First-principles data

compound  space group  case  measured  functional  remark  result
dibarium nitride  No. 166  -  -  r²SCAN+D4  -  density of states within about 0.2 eV of the Fermi level 0.515 states/eV per atom; mean Fermi velocity 3.152 10⁵ m/s
PdHf2  No. 139  (001) plane strained biaxially by -0.5%  -  PBE  -  density of states within about 0.2 eV of the Fermi level 0.642 states/eV per atom; mean Fermi velocity 4.555 10⁵ m/s; energy relative to the unstrained cell 0.674 meV/atom; mean in-plane stress, positive in tension -0.812 GPa
fcc platinum  -  -  C44 = 76.5 GPa (single crystal, 300 K), plasma energy = 5.1 eV, Poisson's ratio = 0.38 (293 K), longitudinal speed of sound = 4.15 km/s, transverse speed of sound = 1730 m/s (293 K)  PBEsol  -  elastic constant C44 74.83 GPa; Drude plasma energy (mean over directions) 8.881 eV; resistivity times mean free path, ρλ (mean over directions) 3.454 10⁻¹⁶ Ω m²; Poisson's ratio (Hill average) 0.396; longitudinal speed of sound in a polycrystal 4.171 km/s; transverse speed of sound in a polycrystal 1.735 km/s
rock-salt zinc selenide  -  -  ZnSe (F-43m): formation enthalpy = -164 kJ/mol, or -0.8499 eV/atom (experimental value from handbooks)  r²SCAN+D3(BJ)  -  formation energy -0.54 eV/atom
CdCaC2O6  No. 148  -  -  MS2  -  mean electron effective mass 0.80 m_e
Ba4S3O  No. 221  -  -  PET-OMAD-S (machine-learned potential)  doubtful: the cell and its end members may not have kept one structure  energy of mixing from BaS and BaO in the Fm-3m structure 135.7 meV/atom
CdKP  No. 129  -  -  mBJ  -  mean electron effective mass 0.33 m_e
AlNiRhTi  No. 99  -  -  PBEsol  -  bulk modulus 188 GPa